{"compound": "AlB2-type lutetium diboride", "measured": "volume = 11.26 Å³/atom (diffraction)", "method": "MACE-MPA-0 (machine-learned potential)", "average volume per atom [Å³ per atom]": 11.2}